When vanadium(III) oxyfluoride [#31] is calculated with r²SCAN+U, the V/N is 11.0 Å³/atom.
When Co3Pd5 [#65] is calculated with r²SCAN, the V/N is 13.7 Å³/atom.
We ran r²SCAN on SrCuIn5 [#107] and found that its V/N is 25.5 Å³/atom.
We ran r²SCAN on Zn6Fe10S21 [#1] and found that its V/N is 20.6 Å³/atom.
When ScTi2Se6 [P-31m] is calculated with r²SCAN+rVV10, the V/N is 22.7 Å³/atom.
We ran r²SCAN on SrCrSnAs2 [#57] and found that its V/N is 24.6 Å³/atom.
When SrCO3 [P63/m] is calculated with r²SCAN, the V/N is 16.2 Å³/atom. In the lab, SrCO3 (Pnma) shows a volume of 12.84 Å³/atom (diffraction).
When ZrTi2C [Cm] is calculated with r²SCAN, the V/N is 15.6 Å³/atom.